First-principles data

Q: What does rev-vdW-DF2 give for Sc2S3 (P-3m1)?
A: The electron effective mass is 0.65 mₑ.

Task: estimate the PBEsol+SOC result for the (110) face of tetragonal FeCo₅ intermetallic (P4/mmm) (d_slab = 3.5 Å).
Answer: surface energy γ 2.84 J/m²

Q: What does r2SCAN give for monoclinic In₂Cu₂Sn intermetallic (C2/c)?
A: The lowest ω_opt(Γ) (< 0 if imaginary) is 35.21 cm-1.

Task: estimate the r2SCAN result for orthorhombic zirconium niobium vanadium nitride ZrNb₂VN₄ (Imm2).
Answer: atomic volume 10.5 A^3/atom

Task: estimate the HSE06 result for the orthorhombic cesium sodium fluoride CsNa₂F₃ (010) surface (Immm) (d_slab = 11.4 Å).
Answer: calculated direct gap Eg,dir 6.745 eV

Q: What does HSE06 give for rhombohedral CdSSeZn (R3m)?
A: The calculated widest DOS gap near the Fermi level EF is 1.554 eV and the calculated energy gap between occupied and unoccupied states is 1.554 eV.
Experiment gives Cd0.5Zn0.5S0.5Se0.5 (wurtzite, P63mc) a band gap of 2.43 eV (film, 300 K, optical transmission).

Q: What does PBEsol+DMFT give for tetragonal lanthanum cobalt nickel phosphide LaCoNiP₂ (I-4m2)?
A: The largest paramagnetic-state d-shell local moment at long times is 0.440 μB, the largest instantaneous d-electron local moment is 1.440 μB and the quasiparticle mass renormalisation is 1.415.

Q: What does r2SCAN give for triclinic magnesium beryllium cadmium selenide MgBe₃Cd₂Se₆ (P1)?
A: The atomic volume is 22.1 A^3/atom.

Q: What does vdW-DF2 give for a fluorine dopant on an oxygen site (next to 2 Ir and 1 W) in orthorhombic iridium tungsten oxide IrWO₅ (Amm2) (on 1 of 20 sublattice sites) (remark: doubtful: it includes the strain energy of another functional's geometry)?
A: The substitution energy E_sub is -0.21 eV.

Q: What does PET-OMat-S (machine-learned potential) give for a neutral titanium antisite on the tellurium site (next to 1 Mo and 2 W) in orthorhombic tungsten titanium molybdenum telluride W₂TiMoTe₈ (Pmm2) (24-atom supercell, referenced to the pure elements) (remark: doubtful: it includes the strain energy of another functional's geometry)?
A: The formation energy is 2.12 eV.

Task: estimate the rVV10 result for the (11-20) surface of KZnP (P63/mmc) (10.1 Å film).
Answer: valence band maximum below the vacuum level 4.06 eV

Q: What does PET-OMat-S (machine-learned potential) give for the (100) face of orthorhombic TiMo intermetallic (Pmmn) (d_slab = 11.1 Å)?
A: The surface energy γ is 2.04 J/m².